{"formula": "hexagonal MoRu₃", "sg": "#187", "xc": "r2SCAN", "V/N [Å3/atom]": 14.0}
{"formula": "orthorhombic AsCl₃", "sg": "#19", "xc": "HSE06+D3", "V/N [Å3/atom]": 28.0}
{"formula": "CrB-type ZrSi", "xc": "r2SCAN", "V/N [Å3/atom]": 17.6, "expt.": "volume = 17.49 Å³/atom (diffraction)"}
{"formula": "monoclinic Zr₂TaTe₆", "sg": "#12", "xc": "r2SCAN", "V/N [Å3/atom]": 31.0}
{"formula": "orthorhombic Y₂HfO₅", "sg": "#63", "xc": "r2SCAN", "V/N [Å3/atom]": 15.5}
{"formula": "CdSb2", "sg": "I4122", "xc": "r2SCAN", "V/N [Å3/atom]": 32.2}
{"formula": "Rb2CdF4", "sg": "I4/mmm", "xc": "r2SCAN", "V/N [Å3/atom]": 19.3}
{"formula": "monoclinic Mg(BF₄)F", "sg": "#15", "xc": "r²SCAN+rVV10", "V/N [Å3/atom]": 11.2}
{"formula": "rhombohedral CoNi₃", "sg": "#166", "xc": "r2SCAN", "V/N [Å3/atom]": 10.6}
{"formula": "cubic MnGa₃", "sg": "#221", "xc": "r2SCAN", "V/N [Å3/atom]": 15.7}
{"formula": "monoclinic CaAl₂O₄", "sg": "#11", "xc": "r²SCAN+rVV10", "V/N [Å3/atom]": 10.3, "expt.": "CaAl2O4 (P21/c): volume = 12.73 Å³/atom (diffraction)"}
{"formula": "cubic perovskite SrMnO₃", "xc": "r2SCAN", "V/N [Å3/atom]": 10.9, "expt.": "SrMnO3 (P63/mmc): volume = 11.64 Å³/atom (diffraction)"}